DFT results

| crystal | symmetry | case | method | remark | result | lab value |
|---|---|---|---|---|---|---|
| Al$_{6}$CrTi | P4/mmm, no. 123 | neutral vacant Ti site, 32-atom supercell, elemental reference states | SCAN | doubtful: it includes the strain energy of another functional's geometry | formation energy 2.6 eV | - |
| Ga4Al6P5Sb5 | P1 | neutral P vacancy (site 1 of 5), 40-atom cell, from the pure elements | r2SCAN | - | formation energy 4.0 eV | - |
| GaPt$_{2}$Mg$_{4}$Ge(11$\bar{2}$0) surface | P$\bar{6}$m2, no. 187 | t$_{film}$ = 10.9 Å | r2SCAN+rVV10 | - | surface energy 1.3 J/m2 | - |
| Sn$_{3}$Ge$_{7}$Si$_{6}$ | Cm, no. 8 | - | r2SCAN | - | density of states within about 0.4 eV of the Fermi level 0.047 states/eV per atom | - |
| TaLi$_{3}$O$_{4}$ | C2/m, no. 12 | - | r2SCAN | doubtful: the pseudopotential, basis or grid may have caused an error | theoretical band gap 2.8 eV | TaLi3O4 (alloy, Fm-3m): band gap = 4.65 eV |
| Pd$_{2}$BaSb$_{2}$ | - | (100) slab, ≈7-Å-thick layer | PBEsol+DMFT | - | largest lasting moment of a d shell in the paramagnet 0.040 μB; largest instantaneous moment of a d shell 0.706 μB; mass enhancement of the quasiparticles 1.018 | - |
| CuRh$_{2}$W(100) surface | I4/mmm, no. 139 | t$_{film}$ = 7.7 Å | WC | - | density of states within about 0.2 eV of the Fermi level 1.028 states/eV per atom | - |
| ZnTeMoO$_{6}$ | P2$_{1}$2$_{1}$2, no. 18 | 2D sheet, 2-layer stack | sX-LDA | - | theoretical smallest direct gap 4.161 eV | - |
| La6NSe3S2 | C2/m | (010) surface, 18.4 Å film | PBEsol | - | density of states within about 0.2 eV of the Fermi level 0.503 states/eV per atom | - |
| ReOF$_{2}$ | C2/m, no. 12 | - | LDA | doubtful: it includes the strain energy of another functional's geometry | formation energy -2.0 eV/atom | - |
| Co3Sn4 | R-3m | (10-11) surface, 10.3 Å film | optPBE-vdW | doubtful: it includes the strain energy of another functional's geometry | surface energy 1.1 J/m2 | - |
| Ga$_{2}$Cu$_{2}$LaMg(10$\bar{1}$0) surface | P$\bar{3}$m1, no. 164 | t$_{film}$ = 11.0 Å | HSE06 | - | density of states within about 0.2 eV of the Fermi level 0.478 states/eV per atom | - |